Calculated properties

crystal	symmetry	functional	DOS within ~0.2 eV of EF [states/eV per atom]	avg. Fermi velocity vF [10⁵ m/s]	Hill shear modulus [GPa]	VRH-averaged elastic modulus E [GPa]	elastic stiffness constant C11 [GPa]	elastic stiffness constant C12 [GPa]	experiment
rocksalt VC	Fm-3m, #225	DFT (PBEsol)	0.546	4.813	229.7	559.2	705.1	141.6	shear modulus = 157 GPa (298 K), Young's modulus = 430 GPa (polycrystal, ultrasonic)